Simulation summary

Within SevenNet-l3i5 (machine-learned potential), monoclinic Co4Ni3Ir (P2/m, #10) is found to have an incompressibility of 222 GPa. tetragonal Co3Ni5 (I-4m2, #119) (at the lattice parameters of Rh3Ni5) was studied in PBEsol, where its incompressibility equals 128 GPa. SrZnOTe (P63mc) was studied in PBEsol, where its lattice parameter along the a axis equals 4.153 angstrom, its lattice parameter c equals 12.28 angstrom, its density equals 5.371 g/cm³ and its average nearest-neighbour interatomic distance equals 2.224 angstrom. Within HSE06, hexagonal RuAl3 (P6_3/mmc, #194) (+2% (11-20) biaxial strain) is found to have a theoretical bandgap of 0.0 eV. orthorhombic SrInSn4 (Immm, #71) was studied in PBEsol, where its R(589 nm) equals 73.17 %, its refractive index at a wavelength of 589 nm equals 2.355, its extinction coefficient k at 589 nm equals 4.884, its refractive index at a wavelength of 193 nm equals 0.472 and its extinction coefficient k at 193 nm equals 2.011. rhombohedral SnAu (R-3m, #166) was studied in PET-OMat-S (machine-learned potential), where its V/N equals 24 Å^3/atom. As measured, SnAu (P63/mmc) has a volume of 22.35 Å³/atom (diffraction). monoclinic K2LaYO4 (P2/m, #10) was studied in PBEsol, where its V/N equals 17 Å^3/atom. Within rigid-ion Morse (force field), monoclinic BaMg2Si2O7 (C2/c, #15) (-2% [100] uniaxial strain) is found to have a V/N of 13 Å^3/atom. Measurements on unstrained BaMg2Si2O7 (C2/c) find a volume of 13.19 Å³/atom (diffraction). Within r²SCAN, rhombohedral CdSnO3 (R-3c, #167) (+2% (0001) biaxial strain) is found to have a threshold energy for strong absorption (10 per micrometer) of 3.131 eV, a R(589 nm) of 15.80 %, a refractive index at a wavelength of 589 nm of 2.309, a refractive index at a wavelength of 193 nm of 2.258 and an extinction coefficient k at 193 nm of 0.832. Within r²SCAN, Pt3ZnPbSb (Amm2) is found to have a DOS near EF (about ±0.4 eV) of 0.347 states/eV per atom. monoclinic Nb4S6TeSe (Pm, #6) was studied in r2SCAN+D3(BJ), where its E_f equals -1.1 eV per atom. Within r²SCAN, trigonal LaAl2Si2 (P-3m1, #164) is found to have an E_f of -0.5 eV per atom. rhombohedral Ca4As2ClI (R3m, #160) (R3m site ordering, fraction of unlike pairs = 10%) was studied in MACE-MPA-0 (machine-learned potential), where its highest Gamma-point phonon wavenumber of the calculated cell equals 204.9 1/cm and its relative energy taking the R-3m atomic ordering with 40% unlike-species pairs as zero equals 250.3 meV atom⁻¹. Within r²SCAN, trigonal Mn2Pt5Co (P3m1, #156) is found to have a density of 16.08 g/cm³, an average nearest-neighbour interatomic distance of 2.643 angstrom, a lattice parameter along the a axis of 2.771 angstrom, a lattice parameter c of 17.76 angstrom and an average Pt-site bond length (12 nearest neighbors) of 2.790 angstrom. orthorhombic CuC2N3 (Cmcm, #63) (shear strain of +2.4% between the [001] and [100] directions) was studied in PET-MAD-S 1.6+D3(BJ) (machine-learned potential), where its strain energy Es equals 0.071 meV atom⁻¹ and its stress in shear equals 0.065 GPa. EuFCl (P4/nmm) (+2% uniaxial strain along [001]) was studied in HSE06, where its maximum local spin moment equals 6.726 μB.